Computed values

Task: estimate the DFT (LDA) result for NbN (Fm-3m).
Answer: νH 0.313, aggregate compressional wave velocity VP 7.920 km s⁻¹, transverse acoustic velocity vT in polycrystalline form 4.135 km s⁻¹ and ΘD (elastic) 630.2 K
In experiments on NbN (Fm-3m), the Poisson's ratio is 0.26 (sound velocity) and the Debye temperature is 363 K (calorimetric, heat capacity). In experiments on NbN (hexagonal epsilon-NbN, P63/mmc), the longitudinal speed of sound is 8.77 km/s (ceramic, 300 K, ultrasonic interferometry) and the transverse speed of sound is 4.91 km/s (ceramic, 300 K, ultrasonic interferometry).

Task: estimate the DFT (PBEsol) result for Ni4TiPbO8 (F-43m) (remark: not the ground state).
Answer: νH 0.396, aggregate compressional wave velocity VP 5.765 km s⁻¹, transverse acoustic velocity vT in polycrystalline form 2.391 km s⁻¹ and ΘD (elastic) 364.0 K

Task: estimate the PET-OMat-S (machine-learned potential) result for ZrVMnOs (F4̄3m).
Answer: νH 0.333, aggregate compressional wave velocity VP 5.373 km s⁻¹, transverse acoustic velocity vT in polycrystalline form 2.691 km s⁻¹ and ΘD (elastic) 365.1 K

Q: What does DFT (PBEsol) give for B1 magnesium telluride?
A: The νH is 0.229, the aggregate compressional wave velocity VP is 4.391 km s⁻¹, the transverse acoustic velocity vT in polycrystalline form is 2.603 km s⁻¹ and the ΘD (elastic) is 290.7 K.

Task: estimate the DFT (PBE) result for strontium titanium trioxide (SrTiO₃) (Pm3̄m) (lattice parameters set to SrHfO₃ values).
Answer: νH 0.174, aggregate compressional wave velocity VP 6.376 km s⁻¹, transverse acoustic velocity vT in polycrystalline form 4.005 km s⁻¹ and ΘD (elastic) 542.4 K
Experiment gives SrTiO3 (Pm-3m) a Debye temperature of 515 K (from heat capacity below 9 K, on a single crystal). Experiment gives unstrained SrTiO3 (Pm-3m) a Poisson's ratio of 0.23. Experiment gives unstrained SrTiO3 (perovskite structure, Pm-3m) a transverse speed of sound of 4.78 km/s (polycrystal). Experiment gives unstrained SrTiO3 (perovskite, Pm-3m) a longitudinal speed of sound of 8.029 km/s (298 K, Hill average of single-crystal elastic constants, ultrasonic pulse).

Q: What does DFT (PBEsol) give for rock-salt caesium iodide?
A: The νH is 0.308, the aggregate compressional wave velocity VP is 2.033 km s⁻¹, the transverse acoustic velocity vT in polycrystalline form is 1.071 km s⁻¹ and the ΘD (elastic) is 93.40 K.
Experimentally, CsI (CsCl type, Pm-3m) has a Poisson's ratio of 0.26, a longitudinal speed of sound of 2.225 km/s (286 K, Hill average from single-crystal constants, ultrasonic pulse) and a transverse speed of sound of 1.276 km/s (286 K, Hill average of single-crystal elastic constants, ultrasonic pulse). Experimentally, CsI (Pm-3m) has a Debye temperature of 124 K (single crystal).

Q: What does DFT (r2SCAN) give for strontium manganese trioxide (SrMnO₃) (Pm3̄m) (under 4.5 GPa)?
A: The νH is 0.223, the aggregate compressional wave velocity VP is 8.179 km s⁻¹, the transverse acoustic velocity vT in polycrystalline form is 4.881 km s⁻¹, the ΘD (elastic) is 729.0 K, the near-Fermi-level density of states (DOS, window half-width ≈ 0.2 eV) is 0.124 states/eV per atom and the spin polarization around the Fermi energy is -40.83 %.

Q: What does DFT (PBE) give for cesium hexachlororhenate(IV) (Cs₂ReCl₆) (Fm3̄m)?
A: The νH is 0.279, the aggregate compressional wave velocity VP is 2.068 km s⁻¹, the transverse acoustic velocity vT in polycrystalline form is 1.146 km s⁻¹ and the ΘD (elastic) is 118.8 K.

Task: estimate the DFT (PBE) result for cubic lanthanum aluminium oxide.
Answer: νH 0.226, aggregate compressional wave velocity VP 7.528 km s⁻¹, transverse acoustic velocity vT in polycrystalline form 4.478 km s⁻¹ and ΘD (elastic) 662.0 K

Q: What does DFT (PBEsol) give for Lu₂ZnS₄ (Fd3̄m)?
A: The νH is 0.316, the aggregate compressional wave velocity VP is 4.530 km s⁻¹, the transverse acoustic velocity vT in polycrystalline form is 2.349 km s⁻¹ and the ΘD (elastic) is 280.4 K.

Q: What does DFT (LDA) give for elemental silicon (Si)?
A: The νH is 0.223, the empirically predicted hardness HV is 9.937 GPa, the aggregate compressional wave velocity VP is 8.798 km s⁻¹, the transverse acoustic velocity vT in polycrystalline form is 5.255 km s⁻¹ and the ΘD (elastic) is 642.5 K.
In experiments on it, the Poisson's ratio is 0.28 (cubic), the Knoop hardness is 1150 kgf/mm² (diamond, 300 K), the longitudinal speed of sound is 8.47 km/s, the transverse speed of sound is 5.34 km/s and the Debye temperature is 625 K (diamond type).

Q: What does DFT (PBEsol) give for GdAuSn (F-43m) (on the lattice of ScAuSn)?
A: The νH is 0.339, the aggregate compressional wave velocity VP is 4.343 km s⁻¹, the transverse acoustic velocity vT in polycrystalline form is 2.146 km s⁻¹ and the ΘD (elastic) is 255.8 K.

Task: estimate the WC result for cubic potassium metaaluminate.
Answer: νH 0.330

Task: estimate the DFT (LDA) result for rubidium aluminate (RbAlO₂) (Fd3̄m) (lattice parameters set to CsAlO₂ values).
Answer: νH 0.307, aggregate compressional wave velocity VP 6.243 km s⁻¹, transverse acoustic velocity vT in polycrystalline form 3.294 km s⁻¹ and ΘD (elastic) 433.5 K

Task: estimate the DFT (r2SCAN) result for galena (lead monosulfide) (initial structure: rock salt).
Answer: νH 0.267, aggregate compressional wave velocity VP 3.743 km s⁻¹, transverse acoustic velocity vT in polycrystalline form 2.112 km s⁻¹ and ΘD (elastic) 234.8 K
Experimentally, it has a Poisson's ratio of 0.27 (polycrystal), a longitudinal speed of sound of 3.649 km/s (295 K, Voigt-Reuss-Hill average of measured elastic constants), a transverse speed of sound of 1910 m/s, or 1.91 km/s (NaCl type) and a Debye temperature of 229 K (from elastic constants).

Task: estimate the DFT (PBEsol) result for cubic rhenium(VI) oxide (Pm3̄m).
Answer: νH 0.285, aggregate compressional wave velocity VP 7.705 km s⁻¹, transverse acoustic velocity vT in polycrystalline form 4.224 km s⁻¹ and ΘD (elastic) 590.9 K
Measurements on ReO3 (Pm-3m) find a Poisson's ratio of 0.212 (cubic, 300 K, Hill average from single-crystal elastic constants, ultrasonic pulse) and a Debye temperature of 544.8 K (cubic, single crystal, 300 K, from elastic constants, from Hill average of single-crystal elastic constants, ultrasonic pulse).